{"formula": "NaO2Tl", "sg": "R-3m, rhombohedral", "xc": "DFT-r2SCAN", "volume per atom [Å³ per atom]": 13}
{"formula": "C54 TiSi2", "sg": "Fddd", "case": "+2% biaxial strain in the (001) plane", "measured": "unstrained TiSi2 (Fddd): volume = 14.14 Å³/atom (diffraction)", "xc": "MACE-MPA-0 (machine-learned potential)", "volume per atom [Å³ per atom]": 14}
{"formula": "rocksalt BaS", "sg": "Fm-3m, cubic", "case": "(001) plane strained biaxially by -1%", "measured": "unstrained BaS (Fm-3m): volume = 32.58 Å³/atom (diffraction)", "xc": "DFT-PBEsol", "volume per atom [Å³ per atom]": 31}
{"formula": "N2SiZn", "sg": "R-3m, rhombohedral", "xc": "DFT-PBEsol", "volume per atom [Å³ per atom]": 9}
{"formula": "zincblende CHf", "xc": "DFT-PBEsol", "volume per atom [Å³ per atom]": 16}
{"formula": "antifluorite Na2Se", "sg": "Fm-3m", "case": "-1% biaxial strain in the (110) plane", "measured": "unstrained Na2Se (Fm-3m): volume = 26.31 Å³/atom (diffraction)", "xc": "PET-OMat-S (machine-learned potential)", "volume per atom [Å³ per atom]": 27}
{"formula": "zincblende AlAs", "measured": "volume = 22.67 Å³/atom (diffraction)", "xc": "DFT (LDA)", "volume per atom [Å³ per atom]": 22}
{"formula": "B2 CuSc", "sg": "Pm-3m, cubic", "measured": "volume = 17.26 Å³/atom (diffraction)", "xc": "DFT-r2SCAN", "volume per atom [Å³ per atom]": 17}
{"formula": "ordered GaP0.5As0.5", "sg": "P3m1, trigonal", "xc": "DFT-PBE", "volume per atom [Å³ per atom]": 22}
{"formula": "fluorite-type CoSi2", "sg": "Fm-3m", "case": "-0.75% uniaxial strain along [001]", "measured": "unstrained CoSi2 (Fm-3m): volume = 12.87 Å³/atom (diffraction)", "xc": "DFT-r2SCAN", "volume per atom [Å³ per atom]": 12}
{"formula": "Fe", "sg": "Fm-3m", "measured": "Fe (Im-3m): volume = 11.76 Å³/atom (298 K, diffraction)", "xc": "MACE-MPA-0 (machine-learned potential)", "volume per atom [Å³ per atom]": 10}
{"formula": "CLi2N2", "sg": "I4/mmm, tetragonal", "measured": "volume = 11.78 Å³/atom (diffraction)", "xc": "PET-MAD-S 1.6 (machine-learned potential)", "volume per atom [Å³ per atom]": 12}
{"formula": "Al2N3Sc", "sg": "I-4m2, tetragonal", "case": "uniaxial [110] strain of -1%", "xc": "DFT-PBEsol", "volume per atom [Å³ per atom]": 12}
{"formula": "α-N2SZr2", "case": "(0001) plane strained biaxially by +3%", "measured": "unstrained N2SZr2 (P-3m1): volume = 14.43 Å³/atom (diffraction)", "xc": "DFT-PBEsol", "volume per atom [Å³ per atom]": 15}
{"formula": "ε-H2Zr", "sg": "I4/mmm, tetragonal", "measured": "volume = 9.09 Å³/atom (diffraction)", "xc": "DFT-PBEsol", "volume per atom [Å³ per atom]": 9}
{"formula": "AgSn2", "sg": "Fm-3m, cubic", "xc": "MACE-MPA-0 (machine-learned potential)", "volume per atom [Å³ per atom]": 27}
{"formula": "α-Ti", "case": "under 12 GPa", "measured": "Ti (P63/mmc) at ambient pressure: volume = 17.66 Å³/atom (diffraction)", "xc": "MEAM (force field)", "volume per atom [Å³ per atom]": 16}
{"formula": "ZnTe", "sg": "F-43m", "case": "-3.6% biaxial strain in the (001) plane", "measured": "unstrained ZnTe (F-43m): volume = 28.22 Å³/atom (diffraction)", "xc": "DFT-PBEsol", "volume per atom [Å³ per atom]": 27}
{"formula": "ordered Ga0.5Al0.5As", "sg": "P3m1, trigonal", "xc": "PET-OMAD-S (machine-learned potential)", "volume per atom [Å³ per atom]": 23}
{"formula": "AlAs2B", "sg": "P-4m2, tetragonal", "xc": "revTPSS", "volume per atom [Å³ per atom]": 18}
{"formula": "Rb2PtC2", "sg": "P-3m1", "case": "-1.5% biaxial strain in the (0001) plane", "measured": "unstrained Rb2PtC2 (P-3m1): volume = 26.08 Å³/atom (diffraction)", "xc": "DFT-PBEsol", "volume per atom [Å³ per atom]": 25}
{"formula": "ordered Na0.25Li0.75Cl", "sg": "Pm-3m, cubic", "xc": "DFT-r2SCAN", "volume per atom [Å³ per atom]": 18}
{"formula": "rocksalt ClNa", "measured": "volume = 22.43 Å³/atom (298 K, diffraction)", "xc": "DFT-PBE", "volume per atom [Å³ per atom]": 23}
{"formula": "C2HfSi", "sg": "P3m1, trigonal", "xc": "DFT-PBEsol", "volume per atom [Å³ per atom]": 13}